* TiS2 [P-3m1], +1.5% biaxial strain in the (0001) plane: PBE+D3(BJ) (remark: without LO-TO splitting) top optical phonon 368 cm⁻¹
* rock-salt silver chloride: GGA-PBEsol (remark: without LO-TO splitting) top optical phonon 117 cm⁻¹ [measured: highest zone-centre phonon 105 cm⁻¹ (290 K, far-infrared reflection)]
* 2H-gallium arsenide: GGA-PBEsol (remark: without LO-TO splitting) top optical phonon 268 cm⁻¹ [measured: GaAs (P63mc): highest zone-centre phonon 267 cm⁻¹ (nanostructure, Raman scattering at room temperature)]
* Hg2STe [P3m1]: revPBE+D3 (remark: without LO-TO splitting) top optical phonon 240 cm⁻¹